Calculated properties

monoclinic CPb4Si7 (Pm) by DFT-r2SCAN => mean distance between the lead site and the 4 closest atoms 2.937 Å
HfCuF6 (R-3) by DFT-PBEsol => total magnetic moment per atom 0.12 μB per atom
CsCl-type IrTi by r2SCAN+rVV10 (remark: doubtful) => average Fermi velocity 2.932 10⁵ m/s
Hf2Ti2Cd2AlGa (Pmm2), on the lattice of Hf2Ti2In2AlGa by DFT-HSE06 => calculated band gap 0.00 eV
triclinic C4H24Cl2N8NiO8Te4 (P-1) by rVV10 => lowest Γ-point phonon frequency excluding acoustic modes (imaginary reported as negative) -214.6 cm^-1
monoclinic HgMgSe3TeZn2 (Cm), (001) biaxial strain, ε = -3% by DFT-r2SCAN => calculated lowest direct bandgap 1.246 eV
monoclinic Ag3OPSe3 (Cm) by DFT-HSE06 => calculated lowest direct bandgap 1.850 eV
trigonal BiGeI6K (P312) by DFT-PBEsol => E_f -0.83 eV atom⁻¹
monoclinic I6NaTa (C2/m), (010) biaxial strain, ε = +1% by mTASK => calculated band gap 1.88 eV
rhombohedral B3Ga4N7 (R3) by MVS => orientationally averaged effective hole mass (harmonic average) 0.570 m_e
tetragonal B3Cr5 (I4/mcm), (001) biaxial strain, ε = +1.5% by PET-MAD-S 1.6 (machine-learned potential) => volume 9.2 Å³ per atom; vs observed: unstrained B3Cr5 (I4/mcm): volume = 9.18 Å³/atom (diffraction)
LaYO3 (P-6m2), +0.8% biaxial strain in the (0001) plane by MACE-MPA-0+D3(BJ) (machine-learned potential) => total energy per atom referenced to zero strain 1.783 meV atom⁻¹, mean in-plane stress σ_∥ (positive = tensile) 1.706 GPa
hexagonal In2PdY6 (P-62m) by MACE-MPA-0 (machine-learned potential) => bulk modulus B 42 GPa
tetragonal HfRu2Ti2V2Zr (P-4m2) by DFT-r2SCAN (remark: not the ground state; doubtful; without LO-TO splitting) => highest Γ-point phonon frequency 263 cm^-1
tetragonal CuNi4Pt5 (P4/mmm) by BEEF-vdW => D(E) averaged from about 0.2 eV below to about 0.2 eV above E_F 1.253 states/eV per atom, spin polarisation in the vicinity of the Fermi level -45.17 %, maximum spin magnetic moment on a single atom 0.671 μB
monoclinic ordered SiS0.5Se1.5 (C2/m), ordering with C2/m symmetry, 0% of pairs unlike by HSEsol (remark: doubtful: it includes the strain energy of another functional's geometry) => total energy with respect to the Cm-ordered phase 0.541 meV atom⁻¹
monoclinic F4Ge (C2/c) by rVV10 => electron effective mass 0.71 m_e
monoclinic Co3FeSi2 (C2/m), under 5 GPa pressure by DFT-HSE06 => total magnetic moment per atom 1.17 μB per atom
CsCl-type CsBr (Pm-3m), -2.4% biaxial strain in the (110) plane, other dimensions held by DD-r2SCANH => calculated lowest direct bandgap 7.236 eV; vs observed: unstrained CsBr (Pm-3m): band gap = 7.18 eV
trigonal AsGa6P2Sb3 (P3m1), in the unit cell of Al6P2AsSb3 by DFT-r2SCAN => bulk modulus B 60 GPa
PuGe2 (C2/c), +2.25% uniaxial strain along [001] by DFT-PBEsol (remark: doubtful: the cells may differ in a second way, such as a distortion that only some of them made, so their differences needn't come from the stated change) => volume 20.6 Å³ per atom; vs observed: unstrained PuGe2 (I41/amd): volume = 19.36 Å³/atom (diffraction)
trigonal PtS8Sn2Ta (P3m1) by DFT-HSE06 => D(E) averaged from about 0.4 eV below to about 0.4 eV above E_F 0.126 states/eV per atom
cubic In2OY6 (Fm-3m) by MACE-MPA-0 (machine-learned potential) => volume 25.9 Å³ per atom
tetragonal CSe2 (P42/mnm), initialized in the P42/mnm phase by optB88-vdW => E_f 0.74 eV atom⁻¹